Calculated properties

With HSE, we obtain for HfGaAl in Imma a volume of 17 Å^3/atom.

With HSE, we obtain for SnCu in Cmcm a DOS near EF (about ±0.2 eV) of 0.283 states/eV per atom and a mean Fermi velocity ⟨vF⟩ of 12.25 10⁵ m/s.

Calculations on MgCuIn in F-43m with LDA yield a bulk modulus B0 of 71 GPa.

Calculations on Sc5Co4Ni in P4/mmm with r2SCAN+rVV10 yield a DOS near EF (about ±0.2 eV) of 0.381 states/eV per atom, a spin polarization ratio near the Fermi energy of 28.30 % and a highest spin moment of any atom of 1.119 μ_B.

Calculations on CaWF6 in Fm-3m with r²SCAN yield a volume of 19 Å^3/atom.

Calculations on NbNi2Zn3 in P4/mmm with PET-OMat-S (machine-learned potential) yield a ΔEf of -0.2 eV/atom.

With Stillinger-Weber (force field), we obtain for Cd2Hg2ZnSe5 in R3m (+2.4% biaxial strain in the (10-10) plane, other dimensions held) a frequency of the lowest Γ-point optical mode (negative values denote imaginary frequencies) of 31.56 cm⁻¹.

With HISS, we obtain for TiRh2Si in Fmmm a volume of 13 Å^3/atom.

Calculations on NaPt2Te3 in R-3m with vdW-DF2 yield a volume of 31 Å^3/atom.

Calculations on LiIrAs2O6 in R3 with r2SCAN+rVV10 (remark: doubtful) yield a directionally averaged hole effective mass (harmonic mean) of 2.719 m₀.

Calculations on Ag2CuAsS4 in I-4 with TASK yield a CBM effective mass of 0.21 m₀.

Calculations on CrF3 in R-3c with HSE yield a highest spin moment of any atom of 2.587 μ_B. As measured, it has an ordered moment of 3 μB (rhombohedral VF3 type, for Cr, neutron diffraction).

Calculations on VReS3Te in P3m1 with rVV10 yield a volume of 19 Å^3/atom.

With r2SCAN+D3(BJ), we obtain for NbO in Pm-3m (at 7.5 GPa) a volume of 12 Å^3/atom. Experimentally, NbO (Pm-3m) at ambient pressure has a volume of 12.44 Å³/atom (diffraction).

Calculations on Mg2Ag2Ga2Se3S3 in P1 with PET-OMat-S (machine-learned potential) yield a volume of 24 Å^3/atom.

With r2SCAN+D4, we obtain for Al4SbAs3 in P21 a ΔEf of -0.3 eV/atom.

Calculations on InGa4P2As3 in R3m (+2.4% biaxial strain in the (0001) plane, other dimensions held) with GGA-PBEsol yield a strain energy per atom of 13.42 meV/atom and a mean in-plane normal stress in the tension-positive convention of 3.733 GPa.

With HISS, we obtain for Ti2FeCoAl8 in I4/mmm (on the lattice of Mn2FeCoAl8) a DOS near EF (about ±0.4 eV) of 0.259 states/eV per atom, a spin polarization ratio near the Fermi energy of 22.72 % and a highest spin moment of any atom of 1.442 μ_B.

Calculations on AgAuCuTaTe4 in P222 with HSE yield a volume of 31 Å^3/atom.

With mBEEF, we obtain for Sr2Au2AsP in Amm2 a computed band gap of 0.5 eV.

Calculations on B4PNSb2 in R3m with r²SCAN (remark: without LO-TO splitting) yield an ω_max(Γ) of 962 cm⁻¹.

Calculations on Zn2InPN4 in I-4 with PET-OMAD-S (machine-learned potential) yield a frequency of the lowest Γ-point optical mode (negative values denote imaginary frequencies) of 137.8 cm⁻¹.

With MACE-MPA-0 (machine-learned potential), we obtain for Sc3GaN in P63/mmc an elastic stiffness constant C11 of 183.5 GPa, an elastic stiffness constant C12 of 40.55 GPa, an elastic stiffness constant C13 of 12.27 GPa, an elastic stiffness constant C33 of 190.4 GPa and an elastic stiffness constant C44 of -0.62 GPa.

Calculations on Si2CSn in Fmm2 with PET-OMAD-S (machine-learned potential) yield a volume of 18 Å^3/atom.

Calculations on Se4O9 in R-3 (-3% biaxial strain in the (0001) plane, other dimensions held) with MACE-MPA-0+D3(BJ) (machine-learned potential) yield a strain energy per atom of 9.715 meV/atom and a mean in-plane normal stress in the tension-positive convention of -4.319 GPa.

Calculations on CeZrPd2Sb2 in C2/m (-1.5% uniaxial strain along [11-20]) with HSE yield a computed band gap of 0.0 eV.

With GGA-PBEsol, we obtain for HgScAu2Si2 in P-6m2 (+4.5% biaxial strain in the (0001) plane) a DOS near EF (about ±0.2 eV) of 0.302 states/eV per atom, a strain energy per atom of 38.59 meV/atom and a mean in-plane normal stress in the tension-positive convention of 6.983 GPa.

With r²SCAN, we obtain for LiAgGa2S4 in I-42m (-1.2% biaxial strain in the (001) plane) a volume of 20 Å^3/atom.

Calculations on Cd3Zn2Te5 in R3m with GGA-PBEsol yield a bulk modulus B0 of 44 GPa.

Calculations on In3Ga3S3Te2Se in P31m with rVV10 yield a bulk modulus B0 of 28 GPa.

Calculations on HfAuCd2 in F-43m with LDA (remark: without LO-TO splitting) yield an ω_max(Γ) of 147 cm⁻¹.

With LDA, we obtain for PdNi2Al in P4/mmm a DOS near EF (about ±0.2 eV) of 1.101 states/eV per atom, a mean Fermi velocity ⟨vF⟩ of 2.336 10⁵ m/s, a spin polarization ratio near the Fermi energy of -14.24 % and a highest spin moment of any atom of 0.147 μ_B.